Computed values

1. NiAs-type IrSn (space group P6₃/mmc): GGA-PBE atomic volume 19.9 Å³/atom [measured: volume = 19.05 Å³/atom (diffraction)]
2. tetragonal PbAl₂ZrO₆ (space group P4/mmm), under 8 GPa pressure: PET-OMAD-S (machine-learned potential) atomic volume 9.8 Å³/atom
3. Ti4CN3 (space group C2/m), +2.25% biaxial strain in the (001) plane: GGA-PBEsol atomic volume 9.8 Å³/atom
4. AgCuCoSn (space group Pmm2): r²SCAN atomic volume 14.9 Å³/atom
5. monoclinic Cr₂SeO₅ (space group C2/m): PBE+U atomic volume 14.7 Å³/atom
6. trigonal TiSi₃C₄ (space group P3m1), +0.8% (0001) biaxial strain: GGA-PBE atomic volume 11.3 Å³/atom
7. B3AlP4 (space group P-4m2): GGA-PBEsol atomic volume 13.5 Å³/atom
8. tetragonal tungstic oxide (space group P4̄2₁m), -0.75% (001) biaxial strain: PET-OMAD-S (machine-learned potential) atomic volume 13.9 Å³/atom [measured: unstrained WO3 (P21/c): volume = 13.22 Å³/atom (diffraction)]
9. trigonal Cu₂CdSnO₄ (space group P3̄m1): PBE+D3(BJ) atomic volume 13.0 Å³/atom
10. cubic perovskite BZO, starting from the Pm-3m structure: GGA-PBEsol atomic volume 14.7 Å³/atom [measured: volume = 14.73 Å³/atom (diffraction)]
11. YScAl2N4 (space group P2/m), -0.5% biaxial strain in the (001) plane: DFT-LDA atomic volume 10.2 Å³/atom
12. tetragonal Ba₂TaTiO₆ (space group P4/mmm): MACE-MPA-0 (machine-learned potential) atomic volume 13.8 Å³/atom